First-principles data

At the GGA-PBE level, rocksalt BaO shows a m<sub>h</sub>* (harmonic average over directions) of 1.071 m_0, a polycrystalline shear modulus in the Voigt-Reuss-Hill approximation of 37.64 GPa, a Young's modulus (Voigt–Reuss–Hill average) of 95.38 GPa, a stiffness matrix element C11 of 121.0 GPa and a stiffness matrix element C12 of 41.91 GPa. In the lab, it shows a shear modulus of 35.37 GPa (rock salt, 298 K, adiabatic, Hill average of single-crystal constants, ultrasonic pulse), a C11 of 122 GPa (cubic, single crystal, 298 K) and a C12 of 48.1 GPa (single crystal, 293 K, ultrasonic). According to DFT-LDA, ordered Sn<sub>0.2</sub>Si<sub>0.8</sub>C (space group R3m) (biaxially strained by +1.5% in the (0001) plane) has a conduction-band effective mass of 0.35 m_0. According to PET-OMAD-S (machine-learned potential), InS (space group P6<sub>3</sub>/mmc) (initially wurtzite) (remark: doubtful: it includes the strain energy of another functional's geometry) has a formation energy per atom of -0.3 eV per atom. Experimentally, InS (Pnnm) has a formation enthalpy of -138.1 kJ/mol (298.15 K). According to PBE+D3(BJ), WMoS<sub>2</sub>Se<sub>2</sub> (space group P-6m2) (uniaxially strained by -1% along [1-100]) has a m<sub>h</sub>* (harmonic average over directions) of 0.770 m_0, an elastic strain energy of 1.323 meV per atom and a uniaxial stress (tension positive) of -2.137 GPa. According to GGA-PBE, Mg2GeSnO6 (space group Cc) (+1.5% biaxial strain in the (100) plane, other dimensions held) has an elastic strain energy of 2.649 meV per atom and a mean in-plane normal stress in the tension-positive convention of 2.411 GPa. According to r²SCAN, Pb2Si3C3Sn2 (space group R3m) (at 12 GPa) has a density of states within about 0.2 eV of the Fermi energy of 0.258 states/eV per atom. At the DFT-LDA level, shandite-type Co<sub>3</sub>Sn<sub>2</sub>S<sub>2</sub> (biaxially strained by -1% in the (11-20) plane) shows an average volume per atom of 15 Å3/atom. In the lab, unstrained Co3Sn2S2 (R-3m) shows a volume of 15.54 Å³/atom (diffraction). According to MACE-MPA-0 (machine-learned potential), HfSnS<sub>4</sub> (space group Imma) has an average volume per atom of 24 Å3/atom. According to GGA-PBEsol, LaAu2 (space group Imma) has a unit-cell edge length a of 4.647 Å, a unit-cell edge length b of 7.140 Å, a cell length c of 8.288 Å, a crystallographic density D<sub>x</sub> of 12.87 g/cm^3 and an average nearest-neighbor distance ⟨d<sub>NN</sub>⟩ of 2.898 Å. At the mBJ level, MgZnAs<sub>2</sub>O<sub>7</sub> (space group C2) shows a conduction-band effective mass of 0.48 m_0. According to MACE-MPA-0 (machine-learned potential), Ba3HfTi2O9 (space group P4mm) has an average volume per atom of 14 Å3/atom. According to TPSS, ZnPbSSe (space group P3m1) has a conduction-band effective mass of 0.38 m_0. According to RPBE, MgSnO2 (space group P4/nmm) (remark: doubtful: it includes the strain energy of another functional's geometry) has a formation energy per atom of -1.6 eV per atom. According to GGA-PBE, FeCr<sub>2</sub>S<sub>2</sub>Se<sub>2</sub> (space group C2/m) (biaxially strained by -1.6% in the (001) plane) has a net magnetic moment μ of 0.3 μB/atom. According to SCAN, Nb<sub>2</sub>CoAlS<sub>2</sub> (space group Pm) (remark: doubtful: it includes the strain energy of another functional's geometry) has a formation energy per atom of -0.7 eV per atom. At the GGA-PBE level, SnSi<sub>5</sub>C<sub>6</sub> (space group Cm) (biaxially strained by -2% in the (001) plane) shows a m<sub>h</sub>* (harmonic average over directions) of 0.499 m_0, an elastic strain energy of 15.03 meV per atom and a mean in-plane normal stress in the tension-positive convention of -11.06 GPa. At the GGA-PBE level, 21R-SiC (biaxially strained by +3.6% in the (0001) plane) shows a lattice strain Δd/d<sub>0</sub> of the (0001) planes of -0.629 %. According to GGA-PBEsol, K2PdBr4 (space group P4/mmm) (on the lattice of K2PdCl4) has a theoretical bandgap of 0.9 eV. According to r²SCAN0, ordered GaP<sub>0.5</sub>As<sub>0.5</sub> (space group P-4m2) has a theoretical bandgap of 2.7 eV. In the lab, GaP0.5As0.5 (alloy, F-43m) shows a band gap of 2.0 eV (300 K). According to PW91, Cu<sub>2</sub>TlSe<sub>2</sub> (space group I4/mmm) (biaxially strained by +2.4% in the (100) plane) has a density of states within about 0.2 eV of the Fermi energy of 0.448 states/eV per atom. According to GGA-PBEsol, ZrMoCoSi<sub>2</sub> (space group I-4m2) (+1% biaxial strain in (001), no Poisson relaxation) has a theoretical bandgap of 0.0 eV. According to GGA-PBEsol, LaCrGe<sub>3</sub> (space group P6<sub>3</sub>/mmc) (biaxially strained by -3% in the (10-10) plane) has a theoretical bandgap of 0.0 eV. In experiments on unstrained LaCrGe3 (hexagonal, P63/mmc), the band gap is 0 eV (metallic, no gap). At the GGA-PBEsol level, ordered Hf<sub>0.5</sub>Ti<sub>0.5</sub>O<sub>2</sub> (space group Pc) (biaxially strained by -0.5% in the (010) plane) shows an average volume per atom of 10 Å3/atom. At the MACE-MPA-0 (machine-learned potential) level, LiCoF<sub>4</sub> (space group P2<sub>1</sub>/c) (remark: not the ground state) shows an average volume per atom of 12 Å3/atom. Experimentally, it has a volume of 10.61 Å³/atom (diffraction). At the DFT-LDA level, HfO2 (space group Pca21) shows a theoretical smallest direct gap of 4.340 eV. When HfO2 (phase not stated) is measured, the smallest direct gap is 5.9 eV. According to PBE+D3(BJ), NbReS<sub>2</sub>Se<sub>2</sub> (space group P3m1) has a crystallographic density D<sub>x</sub> of 7.358 g/cm^3, an average nearest-neighbor distance ⟨d<sub>NN</sub>⟩ of 2.465 Å, a unit-cell edge length a of 3.312 Å, a cell length c of 11.91 Å and a Nb-site bond length averaged over the 6 nearest neighbours of 2.516 Å. At the GGA-PBE level, SnSi3C4 (space group P-43m) (-0.5% biaxial strain in the (111) plane) shows a conduction-band effective mass of 0.57 m_0. According to GGA-PBEsol, Eu<sub>2</sub>AgCuSb<sub>2</sub> (space group P-6m2) has a formation energy per atom of -0.7 eV per atom. At the LAK level, epsilon-Ti<sub>2</sub>N (space group P4<sub>2</sub>/mnm) shows a density of states within about 0.2 eV of the Fermi energy of 0.431 states/eV per atom. According to GLLB-SC, a nanosheet of ordered GaTe<sub>0.5</sub>Se<sub>0.5</sub> has a theoretical bandgap of 2.2 eV. At the GGA-PBEsol level, MgSiNSb (space group P3m1) (uniaxially strained by +2% along [0001]) shows a theoretical bandgap of 0.0 eV. At the GGA-PBEsol level, BaCaIrO<sub>4</sub> (space group I4mm) (in the BaSrIrO<sub>4</sub> lattice) shows an average nearest-neighbor distance ⟨d<sub>NN</sub>⟩ of 2.157 Å and a Ca-site bond length averaged over the 9 nearest neighbours of 2.650 Å.